- orthorhombic NiGe in Pnma, no. 62, (001) slab, 11.5 Å slab: DFT (r2SCAN) electron work function 4.52 eV
- fcc Zn, (001) slab, 5.8 Å slab: DFT-PBE (remark: doubtful: the k-mesh, or the interpolation on it, may be too coarse) electron work function 4.33 eV; vs experimental value: Zn (P63/mmc): work function = 4.2 eV (photoelectric emission)
- WTaSi₄ in Cmmm, no. 65, (010) slab, 12.0 Å slab: DFT-PBEsol electron work function 4.32 eV
- Ag, (111) slab, 12.0 Å slab: DFT-PBEsol electron work function 4.62 eV; vs experimental value: work function = 4.6 eV (fcc, (111) face, 300 K, UPS secondary electron cutoff)
- VGe₂ in P6₂22, no. 180, (0001) slab, 8.8 Å slab: DFT (LDA) (remark: doubtful) electron work function 4.50 eV
- MoSi2-type FeAl2 in I4/mmm, (110) surface, 8.4 Å film: DFT-PBEsol (remark: doubtful) electron work function 4.47 eV
- In2Al5 in C2/m, (100) surface, 4.5 Å film: DFT-PBE electron work function 3.93 eV
- Pb₄InTe₅ in I4/mmm, no. 139, (100) slab, 6.8 Å slab: AM05 electron work function 4.41 eV
- SnSb in I-4m2, (100) surface, 9.1 Å film: DFT-PBE electron work function 4.28 eV
- YAgPb in P-62m, (10-10) surface, 19.6 Å film: DFT-PBE electron work function 3.12 eV
- Mn₂P₂S₃Te₃ in Cm, no. 8, atomically thin sheet, 1 monolayer: DFT-PBE (remark: doubtful) electron work function 5.08 eV
- CoFeSi₄ in R3̄m, no. 166, (112̄0) slab, 5.7 Å slab: DFT-PBEsol (remark: doubtful) electron work function 4.89 eV
- Mo₃W in P4/mmm, no. 123, (110) slab, 8.9 Å slab: DFT-PBEsol electron work function 4.79 eV
- fcc Co, (110) slab, 7.5 Å slab: DFT-PBE electron work function 4.37 eV; vs experimental value: Co (fcc, Fm-3m): work function = 5 eV
- Co₂Fe in Cmcm, no. 63, (001) slab, 6.1 Å slab: DFT-PBEsol electron work function 5.13 eV
- Hf2Ga in I4/mcm, (101) surface, 4.2 Å film: DFT-PBE electron work function 3.90 eV
- WNbS₄, atomically thin sheet: DFT (LDA) electron work function 6.11 eV
- VCo2NiSi2 in P21/m, (010) surface, 7.1 Å film: DFT (r2SCAN) electron work function 4.86 eV
- NaHg, (001) film, about 8 Å thick, with Au for the outermost Hg: DFT (LDA) electron work function 3.45 eV
- NiCoFe₂ in P4/mmm, no. 123, (110) slab, 8.1 Å slab: DFT-PBEsol (remark: doubtful: the cells may differ in a second way, such as a distortion that only some of them made, so their differences needn't come from the stated change) electron work function 4.87 eV
- orthorhombic CrB, (001) slab, 5.8 Å slab: DFT-PBEsol electron work function 4.86 eV; vs experimental value: CrB (Cmcm): work function = 3.03 eV (298 K)
- ZrHfS₂Te₂, neutral antisite zirconium on the hafnium sublattice (Zr(Hf)) in a sheet, 36 atoms per supercell: DFT-PBE (remark: doubtful) electron work function 4.63 eV
- Nb2AlC MAX phase in P63/mmc, (10-10) surface, 10.8 Å film: DFT-PBE electron work function 4.02 eV
- face-centered cubic Mg, (311) slab, 9.5 Å slab: r2SCAN+D4 electron work function 3.73 eV; vs experimental value: Mg (phase not stated): work function = 3.66 eV (relatively uncertain value, photoemission)